formula; space group; case; theory; remark; result; expt.
Sn2AsTe; R-3m; -; SCAN+rVV10; -; mean atomic volume 27 Å³ per atom; -
zinc blende CdS; -; +2.25% shear deformation between [001] and [110]; PBEsol; -; "energy relative to the unstrained structure 1.025 meV/atom; shear stress 0.592 GPa"; -
Sc2InAlN4; P3m1; -; HSE06; -; mean atomic volume 14 Å³ per atom; -
Rh2FeSb; I4/mmm; -; HSE06; without LO-TO splitting; highest optical phonon frequency at Γ 228 1/cm; -
InAl3N4; R3m; +3.6% (0001) biaxial strain; PBEsol; -; calculated minimum direct band gap 1.355 eV; -
In3GaAs2Bi2; Pmm2; -; PBEsol; -; B_0 45 GPa; -
ZnHgSeTe; P3m1; -3% (001) biaxial strain; PBEsol; -; mean atomic volume 27 Å³ per atom; -
FePd2Al3; P-3m1; -; MACE-MPA-0 (machine-learned potential); not the ground state; "Voigt–Reuss–Hill shear modulus 59.61 GPa; aggregate Young's modulus Y (VRH) 157.7 GPa; highest phonon frequency at q = 0 for the cell used in the calculation 285.0 1/cm; formation energy referenced to the Pm-3m phases of FeAl and PdAl 25.32 meV/atom; Poisson's ratio (Voigt–Reuss–Hill average) 0.322; longitudinal acoustic velocity (polycrystalline average) 5.620 km s⁻¹"; -
LiIBr2; P63/mmc; +2% uniaxial strain along [1-100]; PBEsol; without LO-TO splitting; highest optical phonon frequency at Γ 254 1/cm; -
InGa2AlP4; R3m; -; vdW-DF; -; mean atomic volume 23 Å³ per atom; -
trigonal Se; P3121; -0.75% uniaxial strain along [1-100]; optB88-vdW; "doubtful: it relaxed to a cell whose proportions differ from the given one's by over 8%; without LO-TO splitting"; highest optical phonon frequency at Γ 199 1/cm; unstrained Se (trigonal, P3121): highest zone-centre phonon 29.5 meV (A1 mode, Raman)
TiMoRu3Co3; P-4m2; -; r2SCAN-L; -; calculated band-gap energy 0.0 eV; -
BaZnCuSi; R3m; -; HSE06; -; calculated band-gap energy 0.0 eV; -
Ga2AlAsSb2; P3m1; -; HSE06; -; frequency of the lowest Γ-point optical mode (negative values denote imaginary frequencies) 47.85 1/cm; -
HfIr2B2; I4/mmm; lattice fixed to that of HfCo2B2; LDA; -; mean density of states in a window of roughly ±0.2 eV centred on E_F 0.376 states/eV per atom; -
AlGa3CO4; Cc; -; r²SCAN; -; "directionally averaged hole effective mass (harmonic mean) 1.089 m₀; highest phonon frequency at q = 0 for the cell used in the calculation 844.0 1/cm; formation energy referenced to the Cmc21 phases of Al4CO4 and Ga4CO4 4.291 meV/atom"; -
CuSeO3; P-1; P = 2 GPa; r2SCAN+D4; not the ground state; maximum atom-resolved spin moment 0.672 μB; CuSeO3 (monoclinic, P21/c) at ambient pressure: ordered moment 0.73 μB (for Cu, 1.5 K, neutron diffraction)
Be2Si2PSb3; C2; -; r2SCAN-L; -; directionally averaged hole effective mass (harmonic mean) 0.232 m₀; -
NbMoSi4; C2/m; P = 4.5 GPa; PBEsol; -; mean atomic volume 14 Å³ per atom; -
scheelite-type CaMoO4; I41/a; -; RS-DDH; -; calculated minimum direct band gap 5.796 eV; band gap 3.79 eV (tetragonal scheelite, powder, UV-vis diffuse reflectance)
CdZn3Se3Te; P3m1; -; B1WC; -; calculated band-gap energy 0.7 eV; -
CaMg2Te3; C2/m; -; PBEsol; -; "lattice parameter along the a axis 7.380 angstrom; b 4.265 angstrom; unit-cell parameter c 10.48 angstrom; ρ_calc 4.747 g/cm³; mean nearest-neighbour distance 2.985 angstrom; average bond length from Te to its 6 closest atoms 3.020 angstrom"; -
CuAl4Si; R-3m; lattice fixed to that of PtAl4Si; r²SCAN; -; mean density of states in a window of roughly ±0.2 eV centred on E_F 0.290 states/eV per atom; -
Sr3MgGe2; Pn-3m; -; PET-OMAD-S (machine-learned potential); doubtful: the cell and its end members may not have kept one structure; formation energy referenced to the Fm-3m phases of Mg2Ge and Sr2Ge 81.43 meV/atom; -
Ta4Nb3; I4/mmm; -; r²SCAN; -; mean atomic volume 18 Å³ per atom; -
LaNi4Si; Cmmm; -; r²SCAN; -; "lattice parameter along the a axis 5.213 angstrom; b 8.229 angstrom; unit-cell parameter c 3.953 angstrom; ρ_calc 7.868 g/cm³; mean nearest-neighbour distance 2.463 angstrom; average bond length from Si to its 8 closest atoms 2.400 angstrom"; -
YScInN3; Imm2; -; SCAN; doubtful; directionally averaged hole effective mass (harmonic mean) 0.625 m₀; -
BiNbO4; C2/c; -; SCAN; doubtful: it includes the strain energy of another functional's geometry; formation enthalpy -2.2 eV atom⁻¹; -
ReRh2; Immm; -; PBEsol; -; resistivity ρ at 300 K 13 μΩ cm; -
2H-YCuO2; P63/mmc; -1% biaxial strain in the (0001) plane; GW (G0W0@r2SCAN); -; calculated minimum direct band gap 3.740 eV; -
Cs2Rb2OAt2; I4/mmm; -; LDA; -; average electron effective mass 0.27 m₀; -
MgCd3SeTe3; P3m1; -; r²SCAN; -; directionally averaged hole effective mass (harmonic mean) 0.316 m₀; -